Calculated properties

compound; symmetry; system; functional; remark; result; lab value
Cd3HgS3Se; P3m1; -; DFT-PBEsol; -; compression modulus 58 GPa; -
NbTiHfN3; P-3m1; +3% uniaxial deformation along [0001]; DFT-PBEsol; -; atomic volume 10.5 A^3/atom; -
Mg2ZnO3; I4/mmm; +1.6% biaxial strain in the (001) plane, other dimensions held; rigid-ion Morse (force field); -; "strain energy Es 5.731 meV atom⁻¹; average in-plane stress (σxx + σyy)/2 (tensile > 0) 5.817 GPa"; -
Ga3Co; P4_2/mnm; -; DFT-PBEsol; -; "mass density 7.282 g/cc; average nearest-neighbor distance 2.350 Å; a-axis lattice constant 6.193 Å; length of lattice vector c 6.377 Å; average distance from the Ga site to its first coordination shell 2.402 Å"; a = 6.237, c = 6.435 Å (diffraction)
FeB-type CuLa; -; -; DFT-PBEsol; -; atomic volume 23.5 A^3/atom; -
L12 Al3Lu; -; biaxially strained by +2% in the (001) plane, cell otherwise fixed; WC; -; computed band-gap energy 0.00 eV; unstrained Al3Lu (Pm-3m): band gap 0 eV (a metal, no gap)
In2B2N3P; Pmm2; -; rev-vdW-DF2; -; atomic volume 14.5 A^3/atom; -
ordered Mg0.5Zn0.5O; Cm; -2% uniaxial deformation along [100]; PET-OMat-S (machine-learned potential); -; atomic volume 12.2 A^3/atom; -
CuPt-type In0.5Ga0.5P; -; biaxially strained by +2% in the (0001) plane, cell otherwise fixed; DFT-PBE; without LO-TO splitting; top zone-centre optical mode 325 cm⁻¹; unstrained In0.5Ga0.5P (alloy, F-43m): highest zone-centre phonon 372 cm⁻¹ (infrared transmission)
TiO2; P3_221; -; mBJ; -; computed lowest direct bandgap 4.396 eV; TiO2 (anatase, I41/amd): smallest direct gap 3.98 eV (experiment quoted from earlier work)
NiPtCoMn; Imma; (001) plane strained biaxially by -3%; DFT-PBEsol; -; "maximum local spin moment 2.818 μ_B; strain energy Es 33.49 meV atom⁻¹"; -
Ti6CN5; P-3m1; -; DFT-PBE; -; electronic density of states near the Fermi level (within about 0.4 eV) 0.390 states/eV per atom; -
MoTiSr2O6; I4/m; -; DFT (LDA); doubtful: it includes the strain energy of another functional's geometry; formation energy per atom -3.16 eV per atom; -
SrPBr; I4mm; -; MACE-MPA-0 (machine-learned potential); -; formation energy per atom -0.88 eV per atom; -
Ti2SrBaO6; P4mm; (001) plane strained biaxially by +3%; WC; -; computed lowest direct bandgap 1.938 eV; Ti2SrBaO6 (alloy, Pm-3m): smallest direct gap 3.96 eV (film, optical transmittance)
Al2GaCu2; P3m1; under 4 GPa; DFT-PBEsol; -; volumetric strain -3.393 %; -
ordered WSi0.5Ge0.5; Pmmm; -; TPSS; doubtful: it includes the strain energy of another functional's geometry; formation energy per atom 0.30 eV per atom; -
tetragonal HfO2; -; -0.8% uniaxial deformation along [100]; DFT-PBEsol; without LO-TO splitting; top zone-centre optical mode 668 cm⁻¹; unstrained HfO2 (P21/c): highest zone-centre phonon 773 cm⁻¹ (Raman scattering)
AlGaInAs3; P3m1; -; DFT-PBEsol; -; "elastic stiffness coefficient c33 129.6 GPa; elastic stiffness coefficient c44 30.87 GPa; Poisson's ratio νH in the Hill approximation 0.271; empirical Vickers hardness estimate 5.287 GPa; longitudinal acoustic velocity (polycrystalline average) 4.758 km s⁻¹; polycrystalline shear wave velocity 2.669 km s⁻¹"; -
Al3Cu; P-6m2; -; DFT-PBEsol; -; "mass density 4.054 g/cc; average nearest-neighbor distance 2.636 Å; a-axis lattice constant 2.804 Å; length of lattice vector c 8.693 Å; ⟨dNN⟩ (Cu site, 6-fold coordination) 2.580 Å"; -
CoCrBi2O6; P4mm; -; DFT-PBEsol; -; formation energy per atom -1.34 eV per atom; -
ordered Ga0.5Al0.5N; P3m1; +2% uniaxial deformation along [11-20]; DFT-PBEsol; without LO-TO splitting; top zone-centre optical mode 694 cm⁻¹; -
Ni3Si; Pm-3m; -; vdW-DF-C09; doubtful; electronic density of states near the Fermi level (within about 0.2 eV) 0.456 states/eV per atom; -
CoFeMg3O6; R-3c; -; DFT (r2SCAN); -; maximum local spin moment 4.000 μ_B; -
MoTaN2; P-6m2; -; DFT-PBEsol; -; lowest optical phonon frequency at Γ (imaginary shown as negative) 158.7 cm⁻¹; -
AuRb5Se3; P-62m; -; DFT-PBE; -; lowest optical phonon frequency at Γ (imaginary shown as negative) 20.17 cm⁻¹; -
AlGa2Sc3N6; Cm; -; PET-OMat-S (machine-learned potential); -; "modulus of rigidity (Hill average) 55.33 GPa; Young's modulus (Voigt–Reuss–Hill average) 145.2 GPa; Poisson's ratio νH in the Hill approximation 0.312; longitudinal acoustic velocity (polycrystalline average) 6.938 km s⁻¹; polycrystalline shear wave velocity 3.623 km s⁻¹; Debye temperature from elastic constants 517.9 K"; -
B20 RuGe; P2_13; (111) plane strained biaxially by -2%; DFT-PBE; doubtful: the gap is so narrow that the bands may be crossed or inverted; computed band-gap energy 0.10 eV; unstrained RuGe (B20 cubic, P213): band gap 0.15 eV (ceramic, electrical resistivity)
SnSi2CGe2; P3m1; (0001) plane strained biaxially by -2%; PET-MAD-S 1.6+D3(BJ) (machine-learned potential); -; "strain energy Es 10.40 meV atom⁻¹; average in-plane stress (σxx + σyy)/2 (tensile > 0) -4.486 GPa"; -
BiSb; R3m; -; hybrid DFT (HSE06); -; computed band-gap energy 0.16 eV; -
Pb2W; P6_222; biaxially strained by +2% in the (0001) plane, cell otherwise fixed; DFT-PBEsol; -; "average nearest-neighbor distance 2.972 Å; shortest Pb nearest-neighbour distance 2.972 Å; distance from lead to the furthest atom in its first coordination sphere 3.830 Å"; -
face-centered cubic Pd; -; -; SevenNet-0 (machine-learned potential); -; compression modulus 164 GPa; bulk modulus 187 GPa (fcc, 298 K, annealed)